| Compound | Space group | Case | observed | Method | Remark | Result |
|---|---|---|---|---|---|---|
| Ga3PAsSb | P3m1 | (11-20) surface, 6.1 Å film | - | PBEsol | - | electron affinity 4.8 eV |
| B1 indium nitride | - | (001) face, film 14.0 angstroms in thickness | - | PBEsol | doubtful | work function 4.3 eV |
| V6Bi3Sb | R3m | - | - | PET-MAD-S 1.6 (machine-learned potential) | - | highest zone-centre vibration of the computed cell 253.3 cm⁻¹; energy of mixing from V3Sb2 and V3Bi2 in the R-3m structure 8.475 meV/atom |
| cesium lead bromide | I4/mcm | (100) face, film 16.6 angstroms in thickness | - | PBE | - | mean distance to the nearest neighbour 3.089 Å; distance between the film's outermost nuclei 15.35 Å; shortest distance between two atoms 2.817 Å |
| In2GaP3 | P3m1 | Cd_In defect (site 2 of 2), substituted fraction x = 1/8 | - | PBEsol | - | substitution energy 0.9 eV |
| InSbSeSTe | - | atomically thin sheet | - | r²SCAN | doubtful | ionization potential 6.0 eV |
| 3R-tungsten disulfide | R3m | atomically thin sheet, 2 ML | - | rev-vdW-DF2 | - | cleavage energy 0.4 J/m² |
| Ta2NbVO8 | C222 | - | - | SevenNet-0 (machine-learned potential) | - | shear modulus (Hill average) 29.40 GPa; Young's modulus (Hill average) 82.18 GPa; highest zone-centre vibration of the computed cell 695.3 cm⁻¹; Poisson's ratio (Hill average) 0.398; longitudinal speed of sound in a polycrystal 5.120 km/s; transverse speed of sound in a polycrystal 2.111 km/s |
| TiSiC2 | R3m | (11-20) face, film 7.9 angstroms in thickness | - | LDA | - | ionization potential 4.2 eV |
| WMo5 | C2/m | - | - | r²SCAN | - | lattice constant a 9.467 Å; lattice constant b 4.469 Å; lattice constant c 5.467 Å; density 11.67 g/cm³; mean distance to the nearest neighbour 2.732 Å; β of the conventional cell 125.2 ° |
| AuTlI4 | P21/c | atomically thin sheet, 2 ML | - | HSEsol | - | calculated smallest direct gap 0.948 eV |
| NbWO4 | - | (100)-cut slab, film thickness ca. 11 Å, Miller indices {110} in the underlying tetragonal lattice, S substitution at the outermost O positions | - | PBE | - | density of states within about 0.2 eV of the Fermi level 0.538 states/eV per atom |
| C54-titanium disilicide | - | - | formation enthalpy = -170.9 kJ/mol (powder, high-temperature calorimetry) | AM05 | doubtful: it includes the strain energy of another functional's geometry | formation energy -0.7 eV per atom |
| Sn3SiGeC3 | P3m1 | sheet, 1 layer | - | vdW-DF2 | - | density of states at the Fermi level 0.189 states/eV per atom |
| polar orthorhombic hafnium oxide | Pca21 | (100) face, film 5.2 angstroms in thickness | HfO2 (phase not stated): electron affinity = 2.7 eV | SCAN | - | electron affinity 3.2 eV |
| MgZnTe2 | P-4m2 | - | - | r²SCAN | - | lattice constant a 4.428 Å; lattice constant c 6.340 Å |